- BiSbCl8 (P2): rev-vdW-DF2 density 3.44 g cm⁻³, ΔE vs. competing phases 31 meV/atom
- Ru3H (#182): r2SCAN rigidity modulus 183 GPa, Young's modulus E 463 GPa
- Mo15S19 (P63/m): r2SCAN formation enthalpy -0.7 eV per atom
- BiNi3O6 (#7): r2SCAN+U+rVV10 density 7.69 g cm⁻³, ΔE vs. competing phases 42 meV/atom, density of states at the Fermi level 0.19 per eV per atom
- Mg3ZnO4 (#139): diffusion Monte Carlo on cohesion (with LDA's fixed nodes, against r2SCAN) DMC correction to the cohesive energy -0.12 eV per atom
- AlCrGeSe5 (#12): r2SCAN+rVV10 (remark: the magnetic order is undecided) maximum on-site magnetic moment 2.93 μ_B, magnetisation μ_0M 0.00 T, energy by which FM order is favored over the best competing order -1 meV per magnetic atom
- Be4AlC2HS (P63mc): r2SCAN calculated bandgap 1.9 eV
- MgMoCo (#62): r2SCAN magnetic moment per atom 0.0 Bohr magnetons per atom
- BaVC (#99): r2SCAN density 4.14 g cm⁻³, atomisation energy per atom 5.11 eV per atom, density of states at the Fermi level 0.527 per eV per atom
- Ti5VCrBi (#25): PBEsol maximum on-site magnetic moment 1.51 μ_B, magnetisation μ_0M 0.12 T, absolute DOS spin polarization at E_F 6 %, energy by which FM order is favored over the best competing order 13 meV per magnetic atom
- LiNi4O8 (#216): r2SCAN density 4.92 g cm⁻³, ΔE vs. competing phases 20 meV/atom, atomisation energy per atom 4.42 eV per atom, density of states at the Fermi level 0.51 per eV per atom
- orthorhombic Cu3Ge: r2SCAN V/N 12 Å³ per atom
- Li2BaGe (#59): r2SCAN V/N 25 Å³ per atom
- Ga3Br5 (#142): r2SCAN+rVV10 formation enthalpy -0.8 eV per atom
- Fe6NiPt (#225): r2SCAN maximum on-site magnetic moment 3.02 μ_B, magnetisation μ_0M 2.17 T, absolute DOS spin polarization at E_F 72 %, energy by which FM order is favored over the best competing order 113 meV per magnetic atom
- Bi2SiS5 (#14): r2SCAN+rVV10 formation enthalpy -0.5 eV per atom
- Ga3AlN4 (#186): HSE06 calculated E_g (direct) 3.81 eV, density 5.45 g cm⁻³, ΔE vs. competing phases 2 meV/atom [measured: Ga3AlN4 (alloy, P63mc): band gap = 3.95 eV (film, 106 nm, 300 K, spectroscopic ellipsometry)]
- NbWFe4 (#186), (11-22)-oriented surface: r2SCAN γ_surf 2.8 J/m^2
- MgMn2Zn (#225), (110)-oriented surface: r2SCAN electron work function 4.1 eV
- Mg2Si3Te4S4 (I-42m): r2SCAN+rVV10 V/N 32 Å³ per atom
- MgMn4Ge3 (Cmmm): r2SCAN formation enthalpy -0.1 eV per atom
- YMn3C (#221): r2SCAN V/N 15 Å³ per atom
- Ca2TaWO6 (#14): r2SCAN density 7.40 g cm⁻³, ΔE vs. competing phases 171 meV/atom, atomisation energy per atom 6.57 eV per atom
- T′-La2CuO4 (#139): r2SCAN+U incompressibility 138 GPa [measured: La2CuO4 (Cmce): bulk modulus = 114.5 GPa (polycrystal, 298 K, high-density powder samples)]